How well do first-principles methods describe Cu(SO2)4(AsF6)2 (P21/c)?

Volume. Calculations give 14.58 Å³/atom with r2SCAN+rVV10. In the lab it is 15.56 Å³/atom (diffraction).